When a neutral Ca-on-Au antisite (5-fold site) in Ca2Au3InGa4 (P-4m2) (30-atom cell, from the pure elements) is calculated with BEEF-vdW (remark: doubtful: it includes the strain energy of another functional's geometry), the defect formation enthalpy ΔH_f is 2.30 eV.
We ran DFT (r2SCAN) on CaCu6As2 (P4/mmm, #123) and found that its D(E) averaged from about 0.4 eV below to about 0.4 eV above E_F is 0.313 states/eV per atom.
We ran sX-LDA on the (001) surface plane of ordered LiTe0.5S1.5 (P21/c, #14) (7.7 Å film) and found that its calculated min. direct gap is 1.591 eV. As measured, bulk LiTe0.5S1.5 (P21/c) has a band gap of 1.95 eV (powder, diffuse reflectance).
When Ni2As (Fm-3m, #225) is calculated with PBEsol+DMFT, the maximum PM-phase persistent d-shell moment is 0.099 Bohr magnetons and the max. instantaneous d moment is 1.003 Bohr magnetons.
When PdCuGa (I4mm, #107) is calculated with PET-MAD-S 1.6 (machine-learned potential), the ΔE_f is -0.36 eV/atom.
When a V_Sb^{×} center (site 1 of 5) in Ga6PSb5 (P3m1, #156) (36-atom cell) is calculated with DFT-PBEsol (remark: doubtful), the total magnetic moment per cell is 0.321 Bohr magnetons and the highest spin magnetic moment among all atomic sites is 0.034 Bohr magnetons.
We ran DFT (r2SCAN) on a V_Au^{×} center (site 3 of 3) in Sr2MgAu4Ge3 (P-4m2, #115) (30-atom cell, from the pure elements) and found that its defect formation enthalpy ΔH_f is 1.55 eV.
We ran DFT-PBEsol on the (110) surface of HfTa3WC5 (I4mm) (8.9 Å film) and found that its workfunction is 3.67 eV.
When LaAg5Zn7 (C2) is calculated with DFT (r2SCAN), the D(E) averaged from about 0.4 eV below to about 0.4 eV above E_F is 0.438 states/eV per atom.
When a V_Cl^{×} center (site 2 of 2) in ordered MnClBr0.5I0.5 (Cm, #8) (24-atom cell) is calculated with r2SCAN+rVV10, the total magnetic moment per cell is 1 Bohr magnetons and the highest spin magnetic moment among all atomic sites is 4.578 Bohr magnetons.
We ran DFT (LDA) on a F_i^{×} center in KCdBiCl6 (P312, #149) (27-atom cell, from the pure elements) (remark: doubtful: it includes the strain energy of another functional's geometry) and found that its defect formation enthalpy ΔH_f is -1.04 eV.
We ran DFT-PBEsol on the (100) surface plane of YScGa (P4/nmm, #129) (8.5 Å film) and found that its D(E) averaged from about 0.2 eV below to about 0.2 eV above E_F is 1.425 states/eV per atom.
When the (100) surface plane of Zr2ZnAl (I4/mmm, #139) (4.3 Å film) is calculated with HISS (remark: doubtful: it includes the strain energy of another functional's geometry), the surface energy γ is 1.78 J/m².
When an As_Se center in AuGaSe2 (P42/m, #84) (1 in 16) is calculated with r2SCAN+D4 (remark: doubtful: it relaxed to a cell whose proportions differ from the given one's by over 8%), the total magnetic moment per cell is 1 Bohr magnetons and the highest spin magnetic moment among all atomic sites is 0.302 Bohr magnetons.
We ran HISS+SOC on CaZnSbH (R-3m) and found that its electron effective mass m* is 0.49 m_e.
We ran DFT (r2SCAN) on K3Na3Nb8P5O35 (R32, #155) and found that its D(E) averaged from about 0.4 eV below to about 0.4 eV above E_F is 0.150 states/eV per atom.
When the (11-20) surface plane of MgPbSnSe3 (P3m1, #156) (10.3 Å film) is calculated with DFT-PBEsol, the calculated min. direct gap is 0.496 eV.
We ran DFT (r2SCAN) on Y10Sn3As3 (P-62m) and found that its cell length a is 8.733 Å and its c-axis length is 6.386 Å.
We ran r2SCAN+SOC on Ge substituting for Sb in Y3Cu3Sb4 (I-43d) (1 in 16) (remark: doubtful: it includes the strain energy of another functional's geometry) and found that its energy of substitution is 0.89 eV.
We ran HSE12 on InSb2O4Br (P4/mmm, #123) and found that its median ħω of optical transitions is 6.857 eV.
When the (100) surface of FeHgO (C2/m) (4.3 Å film) is calculated with MGGAC, the net spin moment is 1.33 μB per atom.
When a two-dimensional structure of TiP2O6F2 (P-3m1, #164) (1 layer) is calculated with DFT (r2SCAN) (remark: doubtful: it includes the strain energy of another functional's geometry), the ΔE_f is -2.82 eV/atom.
When a neutral Ag vacancy (site 2 of 2) in NaAg2SbBr6 (R3) (30-atom cell, from the pure elements) is calculated with DFT (r2SCAN), the defect formation enthalpy ΔH_f is 0.90 eV.
When Cs2LiAgBr3Cl (P4mm, #99) is calculated with DFT-PBEsol, the elastic stiffness c44 is 3.79 GPa, the largest normal-mode wavenumber at the simulation cell's Brillouin-zone center is 385.0 cm⁻¹, the median ħω of optical transitions is 7.999 eV and the Poisson's ratio (Voigt–Reuss–Hill average) is 0.361.
When Sc2TaBC (C2, #5) is calculated with hybrid DFT (HSE06), the calculated band-gap energy is 0.00 eV.
When the (11-20) surface of YScSe2 (R3m) (5.7 Å film) is calculated with BEEF-vdW, the D(E) averaged from about 0.2 eV below to about 0.2 eV above E_F is 0.675 states/eV per atom.
When SrMgSi4 (P6/mmm, #191) is calculated with DFT (r2SCAN), the volume per atom is 19.5 Å³/atom.
We ran r2SCAN+rVV10 on Si substituting for Al in K2AlH5 (P4/mmm) (1 in 4) and found that its calculated largest energy gap near the Fermi level is 2.179 eV and its calculated ε(lowest unoccupied) − ε(highest occupied) is 0.000 eV.
We ran r2SCAN+SOC on LaYPS (R3m) and found that its D(E) averaged from about 0.4 eV below to about 0.4 eV above E_F is 0.319 states/eV per atom.
When the (10-11) surface plane of Ti7Ni6 (R-3m, #166) (12.3 Å film) is calculated with DFT (r2SCAN), the D(E) averaged from about 0.2 eV below to about 0.2 eV above E_F is 1.255 states/eV per atom.
When γ-indium monoselenide (R3m, #160) is calculated with hybrid DFT (HSE06), the calculated largest energy gap near the Fermi level is 1.157 eV and the calculated ε(lowest unoccupied) − ε(highest occupied) is 1.157 eV. As measured, InSe (R3m) has a band gap of 1.26 eV (300 K, Photoluminescence).
When KICl2 (C2/c) is calculated with DFT-PBEsol, the volume per atom is 37.4 Å³/atom. Experiment gives KICl2 (P21/c) a volume of 33.47 Å³/atom (diffraction).